DFT results

We ran r2SCAN meta-GGA on Nb5Mo (Cmmm) (at 16 GPa) and found that its atomic volume is 16.3 Å³ per atom.
When CoPO (P213) is calculated with PET-OMAD-S (machine-learned potential), the atomic volume is 10.2 Å³ per atom.
When CuPtCo2O4 (P2/m) is calculated with r2SCAN meta-GGA, the atomic volume is 10.0 Å³ per atom.
As measured, Mn3B4 (Immm) at ambient pressure has a volume of 8.24 Å³/atom (diffraction). When Mn3B4 (Immm) (at 16 GPa) is calculated with r2SCAN meta-GGA, the atomic volume is 7.7 Å³ per atom.
As measured, ScVO4 (I41/amd) has a volume of 11.79 Å³/atom (296 K, diffraction). When scheelite-type ScVO4 is calculated with HSE06 hybrid DFT, the atomic volume is 10.4 Å³ per atom.
When WTiO4 (I41md) (+2.4% biaxial strain in the (001) plane) is calculated with DFT (PBEsol), the atomic volume is 11.1 Å³ per atom.
Experimentally, unstrained C6H6N4O2 (P-1) has a volume of 9.31 Å³/atom (153 K, diffraction). When C6H6N4O2 (P-1) (-1.5% biaxial strain in the (001) plane) is calculated with HSE06+D3, the atomic volume is 9.1 Å³ per atom.
We ran HSEsol on Ta2TiSi3C6 (P3m1) (+3% biaxial strain in the (11-20) plane) and found that its atomic volume is 12.3 Å³ per atom.
We ran DFT (PBEsol) on Rh5NiCu4 (P3m1) and found that its atomic volume is 12.6 Å³ per atom.
When PbTi3O7 (P21/m) (-3% uniaxial strain along [100]) is calculated with PET-MAD-S 1.6 (machine-learned potential), the atomic volume is 12.0 Å³ per atom.
When PN2Cl5 (P1) is calculated with PET-MAD-S 1.6+D3(BJ) (machine-learned potential), the atomic volume is 26.3 Å³ per atom.
When Cs2KRhF6 (Fm-3m) is calculated with optB88-vdW, the atomic volume is 18.5 Å³ per atom.
When Hg2BeSTe2 (I-4m2) is calculated with PET-MAD-S 1.6 (machine-learned potential), the atomic volume is 27.7 Å³ per atom.
When Ga3AlBAs5 (R3m) is calculated with r2SCAN meta-GGA, the atomic volume is 21.0 Å³ per atom.
We ran SevenNet-0 (machine-learned potential) on NiSnCl6 (R-3) and found that its atomic volume is 24.0 Å³ per atom.
We ran DFT (PBEsol) on CaFeNiSi2 (I-4m2) and found that its atomic volume is 14.7 Å³ per atom.
Measurements on HgTe (F-43m) at ambient pressure find a volume of 33.85 Å³/atom (diffraction). When HgTe (P63/mmc) (at 0.5 GPa) is calculated with vdW-DF2, the atomic volume is 40.0 Å³ per atom.
When Ba3In2Bi4 (C2/m) (+0.5% uniaxial strain along [001]) is calculated with r2SCAN meta-GGA, the atomic volume is 39.2 Å³ per atom.
When In3AuAl3Ge2 (P-62m) (-1.2% biaxial strain in the (10-10) plane) is calculated with DFT (PBEsol), the atomic volume is 19.6 Å³ per atom.
When RbPbCl3 (R-3) (+0.8% biaxial strain in the (11-20) plane) is calculated with r2SCAN meta-GGA, the atomic volume is 36.6 Å³ per atom.
When ordered CdS0.25Se0.5Te0.25 (Amm2) (at 4 GPa) is calculated with Stillinger-Weber (force field), the atomic volume is 26.5 Å³ per atom.
When NiSiP2 (P-4m2) is calculated with r2SCAN meta-GGA, the atomic volume is 16.6 Å³ per atom.
When SnSeO5 (C2/c) (at 3 GPa) is calculated with DFT (PBEsol), the atomic volume is 13.7 Å³ per atom.
We ran r2SCAN+D3(BJ) on As3S3O2 (I4/mmm) and found that its atomic volume is 15.9 Å³ per atom.
When Zn4NiCuGa2 (P4/mmm) is calculated with DFT (PBEsol), the atomic volume is 13.7 Å³ per atom.
When MgInAlTe4 (I-4) is calculated with DFT (PBEsol), the atomic volume is 32.7 Å³ per atom.
When BiGaSeO6 (P312) is calculated with SCAN+rVV10, the atomic volume is 12.0 Å³ per atom.
When ordered Mg0.5Zn0.5Te (P3m1) is calculated with DFT (PBEsol), the atomic volume is 30.6 Å³ per atom.
Experiment gives CdTe (F-43m) a volume of 34.01 Å³/atom (diffraction). We ran r2SCAN+D4 on CdTe (R3m) and found that its atomic volume is 34.8 Å³ per atom.
As measured, Y2O3 (Ia-3) has a volume of 14.90 Å³/atom (295 K, diffraction). When A-type Y2O3 (P-3m1) is calculated with SevenNet-0 (machine-learned potential), the atomic volume is 13.9 Å³ per atom.
We ran DFT (PBEsol) on Cu3Si2GeP6 (C2) and found that its atomic volume is 17.6 Å³ per atom.
We ran DFT (PBEsol) on BaRuN3 (Pmc21) and found that its atomic volume is 17.7 Å³ per atom.